- cobalt cadmium mercury silicide (Co6CdHg2Si3) [Cmmm]: r2SCAN (remark: without LO-TO splitting) highest Γ-point phonon frequency 392 cm⁻¹
- FeRh intermetallic [Pmma]: SevenNet-0 (machine-learned potential) (remark: not the ground state) cell volume per atom 13.4 Å³/atom; vs measured: FeRh (Pm-3m): volume 13.41 Å³/atom (diffraction)
- Ba2PbBr3I3 [P-62c]: HSE06 D_calc 5.648 g/cm³, mean nearest-neighbour distance 3.327 Å, a-axis length 8.572 Å, c-axis length 10.19 Å
- CaCdPH [P63mc]: WC computed energy band gap 1.09 eV
- lanthanum cobalt oxide (LaCoO3) [P4/mbm]: r2SCAN+rVV10 (remark: doubtful: the run may have ended in a false, metastable or unconverged electronic or spin state) average DOS within approximately ±0.2 eV of the Fermi level 0.617 states/eV per atom, spin polarisation near the Fermi level -71.63 %, largest local magnetic moment (spin contribution) 1.333 μ_B
- cadmium mercury zinc sulfide (CdHgZn2S4) [I-42m]: Stillinger-Weber (force field) elastic stiffness constant C44 25.96 GPa, ν (Hill average) 0.338, polycrystalline longitudinal sound velocity 4.587 km s⁻¹, S-wave velocity of the polycrystalline material 2.270 km s⁻¹, Θ_D (elastic) 269.8 K
- Mo3Rh4Co [Cmm2]: r2SCAN+rVV10 formation energy per atom 0.00 eV per atom
- U4B3C5 [Pmm2], +3.6% [100] uniaxial strain: PBEsol computed energy band gap 0.00 eV